{"compound": "KSc2FeO6", "space_group": "R-3", "method": "r2SCAN meta-GGA", "magnetic moment [μB/atom]": 0.30}
{"compound": "B7 N4 P3", "space_group": "I-4m2", "method": "DFT (PBEsol)", "remark": "without LO-TO splitting", "highest optical phonon frequency at Γ [cm⁻¹]": 1057}
{"compound": "Ga1 Mn1 Pt2", "space_group": "Fm-3m", "method": "HSE06 hybrid DFT", "density of electronic states g(E) within roughly 0.2 eV on either side of the Fermi level [states/eV per atom]": 0.368, "spin polarization near EF [%]": -13.77, "highest spin magnetic moment among all atomic sites [μB]": 4.341}
{"compound": "Hf1 N4 Nb1 W2", "space_group": "P3m1", "method": "SevenNet-l3i5 (machine-learned potential)", "lowest zone-centre optic mode frequency (negative when imaginary) [cm⁻¹]": -161.8}
{"compound": "Y4SnGe3", "space_group": "Cm", "method": "HSE06 hybrid DFT", "E_form [eV/atom]": -0.94}
{"compound": "Au1 Pt6 Sb1", "space_group": "Fm-3m", "method": "PET-OMat-S (machine-learned potential)", "cell volume per atom [Å³/atom]": 16.5}
{"compound": "I4 K1 Na1 Tl2", "space_group": "P2/m", "system": "+3% axial strain along [100] at fixed cross-section", "method": "r2SCAN meta-GGA", "average nearest-neighbour interatomic distance [angstrom]": 3.443, "shortest center-to-vertex distance in the Na coordination polyhedron [angstrom]": 3.369, "maximum distance from Na to its first-shell neighbors [angstrom]": 3.427}
{"compound": "Al1 Ge3 Ni4", "space_group": "Im-3m", "method": "optB86b-vdW", "density of electronic states g(E) within roughly 0.2 eV on either side of the Fermi level [states/eV per atom]": 0.451}
{"compound": "NbGaF6", "space_group": "P312", "system": "+0.8% biaxial strain in the (0001) plane", "method": "HSE06 hybrid DFT", "calculated smallest valence-to-conduction band gap at the same k-point [eV]": 4.299}
{"compound": "As1 Cu3 Se2 Te2", "space_group": "C2", "system": "[001] axis strained uniaxially by +3%", "method": "DFT-LDA", "density of electronic states g(E) within roughly 0.2 eV on either side of the Fermi level [states/eV per atom]": 0.417}
{"compound": "Cd2 Mg1 S3", "space_group": "P-3m1", "system": "(0001) in-plane biaxial strain of +4.5%, no out-of-plane cell relaxation", "method": "RS-DDH", "calculated smallest valence-to-conduction band gap at the same k-point [eV]": 2.374}
{"compound": "2H-tantalum disulphide", "space_group": "P63/mmc", "system": "[11-20] axis strained uniaxially by -1.5%", "method": "rVV10", "cell volume per atom [Å³/atom]": 19.7, "measured": "unstrained TaS2 (P63/mmc): volume 19.18 Å³/atom (diffraction)"}
{"compound": "Ac4 N2 O1 Se2", "space_group": "Cm", "method": "DFT (PBEsol)", "G_Hill [GPa]": 21.95, "VRH Young's modulus [GPa]": 57.30, "highest zone-center phonon frequency of the computed cell [cm⁻¹]": 517.4, "ν_VRH": 0.305, "longitudinal sound speed in the polycrystalline material [km/s]": 3.264, "shear sound speed (polycrystalline) [km/s]": 1.727}
{"compound": "Al4 Nb1 Ti1", "space_group": "Amm2", "method": "r2SCAN meta-GGA", "calculated VBM–CBM gap [eV]": 0.00}
{"compound": "At2 Mg1", "space_group": "P42/nmc", "method": "DFT-LDA", "cell volume per atom [Å³/atom]": 41.1}
{"compound": "Ge2 N2 O1", "space_group": "Cmc21", "system": "[010] axis strained uniaxially by +2%", "method": "BEEF-vdW", "total energy per atom referenced to zero strain [meV/atom]": 2.317, "longitudinal stress in uniaxial tension (+) or compression (−) [GPa]": 2.726}
{"compound": "Cd1 O8 Sc4 Zn1", "space_group": "F-43m", "system": "using the CdZnIn4O8 cell parameters", "method": "TASK", "calculated smallest valence-to-conduction band gap at the same k-point [eV]": 4.370}
{"compound": "zinc blende boron monophosphide", "space_group": "F-43m", "system": "[110] axis strained uniaxially by -1%", "method": "r2SCAN meta-GGA", "ρ [g/cc]": 2.996, "average nearest-neighbour interatomic distance [angstrom]": 1.955, "shortest center-to-vertex distance in the B coordination polyhedron [angstrom]": 1.955, "maximum distance from B to its first-shell neighbors [angstrom]": 1.964, "strain averaged over the two transverse directions [%]": 0.105, "measured": "unstrained BP (cubic, F-43m): density 2.97 g/cm³ (theoretical density)"}
{"compound": "Ba2BiTaO6", "space_group": "R-3", "method": "DFT (PBEsol)", "E_form [eV/atom]": -2.62}
{"compound": "O7 Sc1 Si2 Y1", "space_group": "C2", "method": "rev-vdW-DF2", "remark": "doubtful: it includes the strain energy of another functional's geometry", "ΔH_mix relative to Y2Si2O7 (C2/m) and Sc2Si2O7 (C2/m) [meV/atom]": -1.858}
{"compound": "In1 S2 Sc1", "space_group": "R3m", "system": "(0001) plane strained biaxially by -3.6%", "method": "r2SCAN meta-GGA", "cell volume per atom [Å³/atom]": 21.5}
{"compound": "CuIn2PS2", "space_group": "I-4m2", "method": "HSE06 hybrid DFT", "calculated smallest valence-to-conduction band gap at the same k-point [eV]": 0.994, "mh* (harmonic average over directions) [m₀]": 0.342}
{"compound": "Zr3HfN2", "space_group": "Amm2", "method": "r2SCAN meta-GGA", "E_form [eV/atom]": -1.38}
{"compound": "Nb1 Si2 Ta2", "space_group": "P4/mbm", "method": "PET-OMAD-S (machine-learned potential)", "lowest zone-centre optic mode frequency (negative when imaginary) [cm⁻¹]": 82.87}